Formula & Symmetry & Method & Formation energy per atom [eV atom⁻¹] & lab value \\
\hline
Ca$_3$Al$_2$Si$_3$O$_{12}$ & Ia$\bar{3}$d & vdW-DF2 & -3.3 & formation enthalpy -1587.8 kcal/mol (grossular, 298 K) \\
rock-salt rubidium bromide & Fm$\bar{3}$m & PET-OMATPES (a learned potential that was trained on r²SCAN), at its own relaxed structure and not DFT's & -2.0 & formation enthalpy -389.2 kJ/mol (298 K, thermochemical table) \\